Computed values

In2Ga3Al3N8 in Cm, neutral N vacancy (site 4 of 8), 32-atom cell
functional: DFT-HSE06
calculated electronic gap between occupied and empty levels: 0.000 eV
largest single-site spin moment (m_max): 0.052 μB

PbCoO6At in P312, neutral fluorine interstitial (F_i), 27-atom cell, μ_i = μ_i(pure element)
functional: DFT (LDA)
remark: doubtful: it includes the strain energy of another functional's geometry
E_f: -1.5 eV

Ba2SiTeS3 in Cc
functional: SCAN
electron band mass: 1.00 m_0

Co2Pt3Ni4 intermetallic in C2/m, silver on the platinum site (Ag_Pt) (next to 3 Co, 7 Ni and 2 Pt), 1 of 12 replaced
functional: DFT-r2SCAN
substitutional energy: 1.3 eV

AuAg intermetallic in P-3m1, neutral argon interstitial (Ar_i), 36-atom cell, Au-rich growth conditions
functional: N12
remark: doubtful: it includes the strain energy of another functional's geometry
E_f: 7.1 eV

Ba2LaTaO6 in R-3, Ce substituting for Ba, 12.5% Ce
functional: DFT-r2SCAN
remark: doubtful
total magnetization of the cell: 1.94 μB

cesium barium mercury sulfide Cs2BaHg2S4 in C2/m
functional: DFT-PBEsol
volume: 31 Å³/atom

manganese silicide Mn3Si4 in I4/mmm, (001) surface, film 9.2 angstroms in thickness
functional: PBEsol+DMFT
calculated electronic band gap: 0.0 eV

NaTaO3 (sodium tantalum oxide) in Cmcm
functional: DFT-HSE06
calculated maximum gap around the Fermi energy: 3.835 eV
calculated electronic gap between occupied and empty levels: 3.835 eV
measured: NaTaO3 (perovskite, Pnma): band gap 4.0 eV (powder, diffuse reflectance)

lead zirconium tin oxide Pb2ZrSnO6 in R3
functional: DFT-PBEsol
electron band mass: 0.37 m_0

A15 trichromium silicide
functional: DFT-r2SCAN
mean density of states in a window of roughly ±0.4 eV centred on E_F: 0.649 states/eV per atom

Ti3MoRuCo intermetallic in P4mm, neutral titanium vacancy defect (Vac_Ti) (next to 4 Co, 4 Ru and 6 Ti), 24-atom cell, μ_i = μ_i(pure element)
functional: DFT-r2SCAN
E_f: 3.4 eV

titanium molybdenum sulfide TiMoS4 in Cm, 2D sheet, 2-layer
functional: BEEF-vdW
cleavage energy E_cl: 0.3 J m⁻²

LaSc2Ga2 intermetallic in I4/mmm
functional: DFT (LDA)
mean density of states in a window of roughly ±0.2 eV centred on E_F: 0.934 states/eV per atom

MgRhPtAl intermetallic in F-43m
functional: DFT-r2SCAN
cell length a: 6.098 Å

RhCo in P-3m1, (10-10) surface, 11.3 Å film
functional: DFT-HSE06
remark: doubtful: it includes the strain energy of another functional's geometry
surface energy γ: 2.2 J m⁻²